First-principles data

Formula	Space group	System	Method	Mean atomic volume [A^3/atom]	experimental value
Ni	Fm-3m	spins alternating (001) planes	GGA-PBEsol	10.3	Ni (Fm-3m): volume 10.94 Å³/atom (diffraction)
Zn6GaAl3O12	Cm	-1% uniaxial strain along [001]	GGA-PBE	11.0	-
Ge2STe	Cm	at 6 GPa	r²SCAN	21.6	-
SrCu2As2	P-3m1, No. 164	under biaxial strain of +2.4% in the (0001) plane	r²SCAN	20.9	-